We ran PET-OMAD-S (machine-learned potential) on Cu3AgCd2Si2Se8 in C2, monoclinic and found that its V/N is 22.6 Å³ per atom.
We ran SevenNet-0 (machine-learned potential) on MgGeF6 in P-31c, trigonal and found that its V/N is 12.1 Å³ per atom.
We ran PET-OMat-S (machine-learned potential) on PtCuF4 in Immm, orthorhombic (+1.5% uniaxial strain along [100]) and found that its V/N is 13.8 Å³ per atom.
When TiNi2Al in Fm-3m (-1.6% biaxial strain in the (001) plane) is calculated with DFT (LDA), the near-Fermi-level density of states (DOS, window half-width ≈ 0.2 eV) is 0.839 states/eV per atom, the average Fermi velocity is 2.871 10⁵ m/s, the strain energy is 3.773 meV atom⁻¹ and the avg. in-plane stress (+ = tension) is -2.990 GPa.
We ran DFT-r2SCAN on TaWIr3Co3 in Amm2, orthorhombic (at 20 GPa) and found that its near-Fermi-level density of states (DOS, window half-width ≈ 0.2 eV) is 0.374 states/eV per atom, its spin polarisation of the electronic states near the Fermi level is -7.97 % and its largest local magnetic moment (spin contribution) is 1.144 Bohr magnetons.
When NiAs-type AlAs in P6_3/mmc, hexagonal (-1% uniaxial strain along [0001]) is calculated with DFT-r2SCAN, the unit-cell parameter a is 3.770 Å, the c is 5.843 Å, the density is 4.705 g cm⁻³, the mean nearest-neighbour (NN) spacing is 2.621 Å, the shortest Al–X distance (X in the first shell) is 2.621 Å and the first-shell Al bond distance (max.) is 2.621 Å. Experiment gives unstrained AlAs (zincblende, F-43m) a density of 3.76 g/cm³ (calculated from lattice parameter).
When Sr3TiSnO7 in I4mm is calculated with DFT-HSE06, the enthalpy of formation is -2.78 eV atom⁻¹.
We ran DFT (LDA) on YNi3Si2 in P6/mmm, hexagonal (on the lattice of YRh3Si2) and found that its total magnetic moment per atom is 0.00 μ_B/atom.
When FeMoO3F2 in Cmcm, orthorhombic is calculated with DFT-r2SCAN, the total magnetic moment per atom is 0.00 μ_B/atom.
When C6H6N2OSe2 in P2_1, monoclinic (on the lattice of C6H6N2OS2) is calculated with r²SCAN+D3(BJ) (remark: doubtful), the me* is 5.02 m_e.
We ran rVV10 on SrPtBr6 in R-3m, rhombohedral and found that its hole effective mass (harmonic mean over directions) is 1.648 m_e.
We ran DFT-r2SCAN on VTi2Si3C6 in P3m1, trigonal and found that its V/N is 11.5 Å³ per atom.
When AlBiO3 in C2/m, monoclinic is calculated with DFT-PBEsol, the bulk modulus B is 108 GPa.
When Ru8Cu in I4/mmm, tetragonal is calculated with DFT-PBEsol, the near-Fermi-level density of states (DOS, window half-width ≈ 0.2 eV) is 0.869 states/eV per atom, the VRH shear modulus G is 179.3 GPa, the VRH Young's modulus is 451.0 GPa, the elastic stiffness c11 is 557.5 GPa, the elastic stiffness c12 is 152.9 GPa and the elastic stiffness c13 is 219.2 GPa.
We ran DFT (LDA) on WSi in P2_13, cubic (+4.5% uniaxial strain along [111], other dimensions held) and found that its near-Fermi-level density of states (DOS, window half-width ≈ 0.2 eV) is 0.588 states/eV per atom.
We ran DFT-PBEsol on rock-salt CeS and found that its V/N is 21.9 Å³ per atom. In experiments on CeS (Fm-3m), the volume is 24.11 Å³/atom (diffraction).